We ran PET-MAD-S 1.6 (machine-learned potential) on Ba$_2$Zn$_2$Al (space group Immm) and found that its B$_0$ is 27 GPa.
When ScGa (space group P2$_1$/m) is calculated with LDA, the V/N is 18.7 Å³/atom. Experiment gives ScGa (Cmcm) a volume of 19.98 Å³/atom (diffraction).